{"formula": "alpha-quartz SiO₂", "case": "(0001) surface plane, d_slab = 7.3 Å", "xc": "HSE06@PBE", "calculated smallest direct gap [eV]": 5.593, "measured": "bulk SiO2 (P42/mnm): optical gap 8.75 eV (single crystal, 290 K, optical absorption threshold)"}
{"formula": "wurtzite AlAs", "sg": "P63mc", "case": "(10-10) surface, 3.5 Å film", "xc": "HSE03", "calculated smallest direct gap [eV]": 2.997, "measured": "bulk AlAs (zinc blende, F-43m): smallest direct gap 3.03 eV (300 K)"}
{"formula": "Zn5Se2Te3", "sg": "R3m", "case": "(11-20) surface, 4.3 Å film", "xc": "DFT (PBE)", "calculated smallest direct gap [eV]": 2.329}
{"formula": "anatase HfO₂", "sg": "I4₁/amd, No. 141", "case": "(100) surface plane, d_slab = 7.9 Å", "xc": "PBE0@PBE", "calculated smallest direct gap [eV]": 7.183, "measured": "bulk HfO2 (phase not stated): smallest direct gap 5.9 eV"}
{"formula": "AlBAsSb", "sg": "R3m, No. 160", "case": "(11-20) surface plane, d_slab = 7.8 Å", "xc": "DFT-LDA", "calculated smallest direct gap [eV]": 0.467}
{"formula": "MgZnO2", "sg": "R3m", "case": "(11-20) surface, 6.5 Å film", "xc": "HSE06@PBE", "calculated smallest direct gap [eV]": 3.883, "measured": "MgZnO2 (alloy, P63mc): band gap 4.5 eV (film)"}
{"formula": "Cu2WS4", "sg": "P-42m", "case": "sheet, 3 layers", "xc": "HSE06 hybrid DFT", "calculated smallest direct gap [eV]": 2.443}
{"formula": "AlBAs₂", "sg": "R3m, No. 160", "case": "(11-20) surface plane, d_slab = 5.5 Å", "xc": "DFT (PBE)", "calculated smallest direct gap [eV]": 0.582}
{"formula": "gallium aluminum phosphide Ga₂AlP₃", "case": "slab model of the (010) surface, slab thickness ca. 12 Å, Miller indices {110} in the underlying cubic lattice, Sb substitution at the outermost P positions", "xc": "revPBE", "calculated smallest direct gap [eV]": 0.642}
{"formula": "Bi₄SeTe₅", "sg": "Pm, No. 6", "case": "two-dimensional crystal, 2-layer stack", "xc": "PBE0@PBE", "calculated smallest direct gap [eV]": 1.430}
{"formula": "wurtzite CuCl", "sg": "P63mc", "case": "(11-20) surface, 3.8 Å film", "xc": "PBE+D3(BJ)", "calculated smallest direct gap [eV]": 1.455, "measured": "bulk CuCl (F-43m): band gap 3.4 eV"}
{"formula": "wurtzite SiC", "case": "(10-10) surface plane, 5.4 Å thick hydrogen-passivated film", "xc": "HSE06@PBE", "calculated smallest direct gap [eV]": 4.557, "measured": "bulk SiC (3C, F-43m): smallest direct gap 6.0 eV (298 K)"}